- trigonal ordered Mg<sub>0.5</sub>Zn<sub>0.5</sub>Te (space group No. 156): PET-OMAD-S (machine-learned potential) mean atomic volume 30.6 Å^3/atom
- rhombohedral MgZnSnSiO<sub>6</sub> (space group No. 146), superlattice with 1/1 periodicity: rigid-ion Morse (force field) mean atomic volume 9.9 Å^3/atom
- hexagonal ordered Mo<sub>0.5</sub>W<sub>0.5</sub>B<sub>2</sub> (space group No. 187), superlattice with 2/2 periodicity: DFT (PBEsol) mean atomic volume 9.1 Å^3/atom
- hexagonal CrFeCN (space group No. 187), superlattice with 3/3 periodicity: DFT (PBE) mean atomic volume 9.7 Å^3/atom
- hexagonal Zr<sub>2</sub>CN (space group No. 187): DFT (PBEsol) mean atomic volume 12.3 Å^3/atom
- tetragonal intermetallic Y<sub>2</sub>PtAuZn<sub>2</sub> (space group No. 99), superlattice with 1/1 periodicity: PET-OMAD-S (machine-learned potential) mean atomic volume 19.1 Å^3/atom
- orthorhombic ordered TaSi<sub>0.75</sub>Ge<sub>0.25</sub> (space group No. 47): DFT (PBE) mean atomic volume 16.1 Å^3/atom
- trigonal WMoSeSTe<sub>2</sub> (space group No. 156), superlattice with 1/1 periodicity: DFT-LDA mean atomic volume 20.9 Å^3/atom
- TiWSeS (space group P3m1): r2SCAN meta-GGA mean atomic volume 15.5 Å^3/atom
- tetragonal SrEuSi<sub>4</sub> (strontium europium silicide) (space group No. 119): DFT (PBEsol) mean atomic volume 20.9 Å^3/atom
- monoclinic Al<sub>3</sub>Ga<sub>3</sub>P<sub>2</sub>As<sub>2</sub>Sb<sub>2</sub> (space group No. 6), superlattice with 1/1 periodicity: DFT (PBEsol) mean atomic volume 23.8 Å^3/atom
- trigonal YSc<sub>2</sub>N<sub>3</sub> (yttrium scandium nitride) (space group No. 164): DFT (PBE) mean atomic volume 12.5 Å^3/atom
- tetragonal intermetallic Ta<sub>4</sub>MoWCo<sub>2</sub> (space group No. 123), superlattice with 1/1 periodicity: EAM (force field) mean atomic volume 15.9 Å^3/atom
- monoclinic Ag<sub>2</sub>CuAuPd<sub>2</sub>Sn<sub>2</sub> (space group No. 6), superlattice with 2/2 periodicity: MACE-MPA-0 (machine-learned potential) mean atomic volume 17.5 Å^3/atom
- monoclinic HfZrS<sub>2</sub>TeSe (space group No. 6), superlattice with 1/1 periodicity: PBE+D3(BJ) mean atomic volume 24.7 Å^3/atom
- tetragonal LiBiTe<sub>2</sub> (lithium bismuth telluride) (space group No. 141): PET-OMat-S (machine-learned potential) mean atomic volume 30.2 Å^3/atom
- tetragonal ordered Al<sub>0.5</sub>Ga<sub>0.5</sub>N (space group No. 115), superlattice with 3/3 periodicity: DFT (PBEsol) mean atomic volume 10.9 Å^3/atom
- orthorhombic intermetallic Ir<sub>4</sub>Pd<sub>3</sub>Au<sub>3</sub> (space group No. 47), superlattice with 1/1 periodicity: MACE-MPA-0 (machine-learned potential) mean atomic volume 15.6 Å^3/atom
- 2H-AlN: MACE-MPA-0 (machine-learned potential) mean atomic volume 10.7 Å^3/atom; vs experiment: volume = 10.43 Å³/atom (diffraction)
- monoclinic Cd<sub>2</sub>ZnHgS<sub>2</sub>Se<sub>2</sub> (space group No. 6), superlattice with 1/1 periodicity: DFT (PBE) mean atomic volume 26.4 Å^3/atom
- MnFeC2O6 (space group R32), 2 + 2 superlattice: CHGNet 0.3.0 (machine-learned potential) (remark: not the ground state) mean atomic volume 10.5 Å^3/atom
- TiN (space group P63/mmc): r2SCAN meta-GGA mean atomic volume 9.5 Å^3/atom; vs experiment: TiN (Fm-3m): volume = 9.49 Å³/atom (diffraction)
- Cd3STeSe (space group Pmm2, orthorhombic), superlattice with 2/2 periodicity: Stillinger-Weber (force field) mean atomic volume 28.6 Å^3/atom
- tetragonal ordered InP<sub>0.5</sub>Sb<sub>0.5</sub> (space group No. 115): PET-MAD-S 1.6 (machine-learned potential) mean atomic volume 30.1 Å^3/atom